HgCd3Sb4As4 (R3m), +4.5% biaxial strain in the (0001) plane, other dimensions held | DFT (r2SCAN) (remark: without LO-TO splitting) | top optical phonon: 168 cm⁻¹
CaBa2O3 (Immm) | DFT (PBEsol) (remark: without LO-TO splitting) | top optical phonon: 354 cm⁻¹
RuHf2N3 (Immm) | DFT (PBEsol) (remark: without LO-TO splitting) | top optical phonon: 613 cm⁻¹
galena (lead sulphide) (Fm-3m), -1.5% uniaxial strain along [110] | rVV10 (remark: without LO-TO splitting) | top optical phonon: 74 cm⁻¹ [measured: unstrained PbS (Fm-3m): highest zone-centre phonon 65.04 cm⁻¹ (300 K, zone-centre TO phonon)]
SnTiZrTe6 (P3m1) | rVV10 (remark: without LO-TO splitting) | top optical phonon: 222 cm⁻¹
CdSiN2 (I-42d), +2.4% biaxial strain in the (001) plane | DFT (LDA) (remark: without LO-TO splitting) | top optical phonon: 898 cm⁻¹
InCu2Sc (Fm-3m), on the lattice of GdCu2In | hybrid DFT (HSE06) (remark: without LO-TO splitting) | top optical phonon: 181 cm⁻¹
L12 Ru3Nb (Pm-3m) | DFT (r2SCAN) (remark: without LO-TO splitting) | top optical phonon: 201 cm⁻¹